Simulation summary

We ran PBEsol on CuAu-type InGaP2 and found that its G_Hill is 40.42 GPa, its Young's modulus E in the Hill approximation is 102.8 GPa, its C11 is 137.0 GPa, its C12 is 31.64 GPa and its C13 is 56.92 GPa.
We ran MACE-MPA-0 (machine-learned potential) on rhombohedral WMoZn12 (R-3m, no. 166) and found that its G_Hill is 62.44 GPa, its Young's modulus E in the Hill approximation is 161.5 GPa, its C11 is 224.8 GPa, its C12 is 89.69 GPa, its C13 is 77.09 GPa and its C33 is 236.9 GPa.
We ran MACE-MPA-0 (machine-learned potential) on Zr5Te2Se2 (C2/m) and found that its G_Hill is 36.11 GPa and its Young's modulus E in the Hill approximation is 91.49 GPa.
We ran SevenNet-0 (machine-learned potential) on trigonal VSiC2 (P3m1, no. 156) and found that its G_Hill is 54.96 GPa, its Young's modulus E in the Hill approximation is 151.0 GPa, its C11 is 273.1 GPa, its C12 is 145.8 GPa, its C13 is 159.6 GPa and its C33 is 324.1 GPa.
We ran PET-MAD-S 1.6 (machine-learned potential) on monoclinic InGa3Al2Sb6 (Cm, no. 8) and found that its G_Hill is 27.57 GPa, its Young's modulus E in the Hill approximation is 69.51 GPa, its Poisson's ratio (Voigt–Reuss–Hill average) is 0.261, its empirical-model Hv is 4.163 GPa, its longitudinal acoustic velocity (polycrystalline average) is 4.087 km/s and its polycrystalline transverse sound velocity is 2.325 km/s.
When hexagonal BN (P63/mmc, no. 194) is calculated with rVV10, the G_Hill is 89.92 GPa, the Young's modulus E in the Hill approximation is 220.6 GPa, the relative energy E_rel (reference: R3m structure) is 2.08 meV per atom and the Poisson's ratio (Voigt–Reuss–Hill average) is 0.227. In the lab, BN (P63/mmc) shows a Young's modulus of 85.22 GPa (hexagonal, ceramic, 297 K, hot-pressed, 97% BN, parallel to molding pressure) and a Poisson's ratio of 0.3 (hexagonal (h-BN)). In the lab, BN (cubic, F-43m) shows a shear modulus of 405 GPa (polycrystal, 298 K).
When rhombohedral MgGeN2 (R3m, no. 160) is calculated with BLYP, the G_Hill is 61.27 GPa, the Young's modulus E in the Hill approximation is 154.6 GPa, the C11 is 200.6 GPa, the C12 is 73.38 GPa, the C13 is 40.75 GPa and the C33 is 263.9 GPa.
We ran PET-OMAD-S (machine-learned potential) on Sc4GaN5 (I4/mmm) and found that its G_Hill is 154.2 GPa, its Young's modulus E in the Hill approximation is 366.0 GPa, its C11 is 404.1 GPa, its C12 is 60.67 GPa, its C13 is 111.4 GPa and its C33 is 376.3 GPa.
We ran PET-OMat-S (machine-learned potential) on orthorhombic Co4InAlB4 (Cmmm, no. 65) and found that its G_Hill is 72.30 GPa, its Young's modulus E in the Hill approximation is 192.6 GPa, its Poisson's ratio (Voigt–Reuss–Hill average) is 0.332, its longitudinal acoustic velocity (polycrystalline average) is 6.319 km/s, its polycrystalline transverse sound velocity is 3.172 km/s and its θD^el is 496.3 K.
When orthorhombic Cd2Hg2S3Se (Pmm2, no. 25) is calculated with Stillinger-Weber (force field), the G_Hill is 29.93 GPa, the Young's modulus E in the Hill approximation is 77.23 GPa, the Poisson's ratio (Voigt–Reuss–Hill average) is 0.290, the longitudinal acoustic velocity (polycrystalline average) is 3.955 km/s, the polycrystalline transverse sound velocity is 2.150 km/s and the θD^el is 242.0 K.
When B2 VMn is calculated with PET-OMat-S (machine-learned potential), the G_Hill is 115.3 GPa, the Young's modulus E in the Hill approximation is 294.7 GPa, the C11 is 441.1 GPa, the C12 is 111.8 GPa, the C44 is 90.50 GPa and the Poisson's ratio (Voigt–Reuss–Hill average) is 0.278.
When rock salt ScN (Fm-3m, no. 225) (in the HfN lattice) is calculated with PET-MAD-S 1.6 (machine-learned potential), the G_Hill is 154.9 GPa, the Young's modulus E in the Hill approximation is 356.6 GPa, the C11 is 354.7 GPa, the C12 is 78.16 GPa, the C44 is 167.1 GPa and the Poisson's ratio (Voigt–Reuss–Hill average) is 0.151.
We ran AM05 on wurtzite GaP and found that its G_Hill is 53.17 GPa, its Young's modulus E in the Hill approximation is 131.4 GPa, its C11 is 160.7 GPa, its C12 is 51.32 GPa and its C13 is 33.96 GPa. Experimentally, GaP (F-43m) has a shear modulus of 55.3 GPa (isotropic average of measured elastic constants). Experimentally, GaP (zincblende, F-43m) has a Young's modulus of 142.9 GPa (isotropic polycrystal average).
When Ti3NbSi8 (Amm2) is calculated with SevenNet-0 (machine-learned potential), the G_Hill is 42.88 GPa, the Young's modulus E in the Hill approximation is 116.4 GPa, the Poisson's ratio (Voigt–Reuss–Hill average) is 0.357, the longitudinal acoustic velocity (polycrystalline average) is 6.634 km/s, the polycrystalline transverse sound velocity is 3.131 km/s and the θD^el is 429.3 K.
When wurtzite SiGe (P63mc) is calculated with MACE-MPA-0 (machine-learned potential), the G_Hill is 46.44 GPa, the Young's modulus E in the Hill approximation is 116.0 GPa and the relative energy E_rel (reference: P3m1 structure) is 5.45 meV per atom.
When hexagonal Lu2O3 is calculated with PBE, the G_Hill is 39.82 GPa, the Young's modulus E in the Hill approximation is 109.7 GPa, the C11 is 253.0 GPa, the C12 is 142.6 GPa and the C13 is 100.1 GPa. Experiment gives Lu2O3 (Ia-3) a Young's modulus of 200 GPa (ceramic). Experiment gives Lu2O3 (Mn2O3 type, Ia-3) a shear modulus of 69.31 GPa (polycrystal, 293 K, 96% dense, resonance).
When SnC5Si2 (P3m1) is calculated with PET-OMat-S (machine-learned potential), the G_Hill is 85.79 GPa, the Young's modulus E in the Hill approximation is 219.4 GPa, the C11 is 245.2 GPa, the C12 is 98.80 GPa, the C13 is 98.61 GPa and the C33 is 453.3 GPa.
We ran PET-OMat-S (machine-learned potential) on monoclinic MnFeB8 (C2/m, no. 12) and found that its G_Hill is 217.1 GPa, its Young's modulus E in the Hill approximation is 511.7 GPa, its Poisson's ratio (Voigt–Reuss–Hill average) is 0.178, its longitudinal acoustic velocity (polycrystalline average) is 11.12 km/s, its polycrystalline transverse sound velocity is 6.957 km/s and its θD^el is 1176 K.
We ran r2SCAN+D3(BJ) on rhombohedral ZnCdGaIn3O8 (R3m, no. 160) and found that its G_Hill is 56.20 GPa, its Young's modulus E in the Hill approximation is 150.9 GPa, its C11 is 247.8 GPa, its C12 is 129.1 GPa and its C13 is 109.0 GPa.
When cubic perovskite PbHfO3 (P = 5 GPa) is calculated with PBE, the G_Hill is 96.33 GPa, the Young's modulus E in the Hill approximation is 246.6 GPa, the C11 is 353.0 GPa, the C12 is 103.3 GPa and the C44 is 80.91 GPa.
We ran PBEsol on orthorhombic GaBAsSb (Pmm2, no. 25) and found that its G_Hill is 50.40 GPa and its Young's modulus E in the Hill approximation is 125.2 GPa.
We ran SevenNet-l3i5 (machine-learned potential) on AuCu5Sn6 (P-3m1) and found that its G_Hill is 18.44 GPa, its Young's modulus E in the Hill approximation is 51.08 GPa, its C11 is 91.14 GPa, its C12 is 70.47 GPa, its C13 is 58.03 GPa and its C33 is 111.2 GPa.
When diamond-cubic Ge (Fd-3m) is calculated with PBEsol, the G_Hill is 47.57 GPa, the Young's modulus E in the Hill approximation is 115.5 GPa, the C11 is 114.2 GPa, the C12 is 43.87 GPa, the C44 is 58.21 GPa and the Poisson's ratio (Voigt–Reuss–Hill average) is 0.214. In the lab, Ge (Fd-3m) shows a shear modulus of 52 GPa (diamond cubic, 300 K, square root of c44(c11-c12)/2 from single-crystal constants), a Young's modulus of 130.3 GPa (298 K, quasi-isotropic), a C11 of 128.5 GPa (single crystal, 298 K, adiabatic), a C12 of 48.23 GPa (single crystal, 298 K), a C44 of 67 GPa (cubic, single crystal, 298 K, adiabatic) and a Poisson's ratio of 0.27 (diamond, 300 K).
We ran Stillinger-Weber (force field) on hexagonal ZnSe (P63mc, no. 186) (in the ZnS lattice) and found that its G_Hill is 75.50 GPa, its Young's modulus E in the Hill approximation is 205.0 GPa, its C11 is 348.3 GPa, its C12 is 197.0 GPa, its C13 is 175.3 GPa and its C33 is 369.1 GPa. As measured, unstrained ZnSe (F-43m) has a shear modulus of 28.9 GPa (polycrystal, ultrasonic pulse-echo overlap) and a Young's modulus of 70.3 GPa (polycrystal, CVD).
We ran LDA on TaNbN2 (Imm2) and found that its G_Hill is 268.4 GPa, its Young's modulus E in the Hill approximation is 647.2 GPa, its Poisson's ratio (Voigt–Reuss–Hill average) is 0.206, its longitudinal acoustic velocity (polycrystalline average) is 7.793 km/s and its polycrystalline transverse sound velocity is 4.744 km/s.
We ran MACE-MPA-0 (machine-learned potential) on LaCu3S3 (R-3) and found that its G_Hill is 31.61 GPa, its Young's modulus E in the Hill approximation is 81.74 GPa, its C11 is 109.5 GPa, its C12 is 39.42 GPa, its C13 is 41.61 GPa and its C33 is 130.1 GPa.
We ran MACE-MPA-0 (machine-learned potential) on cubic Cr3Pb (Pm-3n, no. 223) and found that its G_Hill is 22.96 GPa, its Young's modulus E in the Hill approximation is 65.33 GPa, its C11 is 236.8 GPa, its C12 is 92.58 GPa, its C44 is 7.93 GPa and its Poisson's ratio (Voigt–Reuss–Hill average) is 0.423.
When tetragonal ScAsO4 (I-4, no. 82) is calculated with PBE, the G_Hill is 8.07 GPa, the Young's modulus E in the Hill approximation is 20.14 GPa, the C11 is 30.22 GPa, the C12 is -3.56 GPa and the C13 is 9.92 GPa.
When monoclinic AgGaSeTe (Cc, no. 9) is calculated with MACE-MPA-0 (machine-learned potential), the G_Hill is 14.55 GPa, the Young's modulus E in the Hill approximation is 38.90 GPa, the Poisson's ratio (Voigt–Reuss–Hill average) is 0.337, the longitudinal acoustic velocity (polycrystalline average) is 3.263 km/s, the polycrystalline transverse sound velocity is 1.618 km/s and the θD^el is 176.6 K.
We ran vdW-DF on rock salt ZnO (Fm-3m, no. 225) and found that its G_Hill is 78.19 GPa, its Young's modulus E in the Hill approximation is 203.0 GPa and its energy relative to zinc blende is 103.5 meV per atom. Experimentally, ZnO (P63mc) has a Young's modulus of 120 GPa (303 K). Experimentally, ZnO (wurtzite, P63mc) has a shear modulus of 43 GPa (single crystal, average computed from measured stiffnesses).
When orthorhombic SiGeO4 (Cmmm, no. 65) is calculated with rigid-ion Morse (force field), the G_Hill is 150.4 GPa, the Young's modulus E in the Hill approximation is 385.7 GPa, the Poisson's ratio (Voigt–Reuss–Hill average) is 0.282, the longitudinal acoustic velocity (polycrystalline average) is 9.816 km/s, the polycrystalline transverse sound velocity is 5.409 km/s and the θD^el is 867.1 K.
When tetragonal Sr2InTaO6 (P4/mmm, no. 123) is calculated with SevenNet-0+D3(BJ) (machine-learned potential), the G_Hill is 72.30 GPa, the Young's modulus E in the Hill approximation is 187.2 GPa, the C11 is 315.6 GPa, the C12 is 79.55 GPa, the C13 is 78.67 GPa and the C33 is 267.0 GPa.